DFT-PBEsol run on MoS3 (P63) finished: lowest optical phonon at the zone centre (negative if imaginary) = -74.91 cm⁻¹
DFT (r2SCAN) run on Lu2SiS (R-3m, no. 166) finished: volume = 21.5 Å³ per atom
HISS run on Ga4Al2N3P3 (P3m1, no. 156) finished: mean electron effective mass = 0.21 electron masses
DFT (LDA) run on Cs2PtCl2Br2 (Pmm2) (remark: doubtful: it includes the strain energy of another functional's geometry) finished: formation energy = -1.45 eV per atom
DFT (LDA) run on 2H-Au, uniaxial strain ε = -1% along [11-20] finished: volume = 16.8 Å³ per atom [expt.: unstrained Au (P63/mmc): volume 17.77 Å³/atom (diffraction)]
HISS run on KAu2SbSe4 (I-42m, no. 121), at the lattice parameters of KAg2SbSe4 finished: density of states within about 0.2 eV of the Fermi level = 0.016 states/eV per atom
hybrid DFT (HSE06) run on RuNi2Cu (P-6m2, no. 187), uniaxial strain ε = -0.75% along [1-100] finished: calculated band gap = 0.00 eV
hybrid DFT (HSE06) run on InGa3AlN5 (R3m, no. 160) (remark: without LO-TO splitting) finished: highest zone-center phonon frequency = 796 cm⁻¹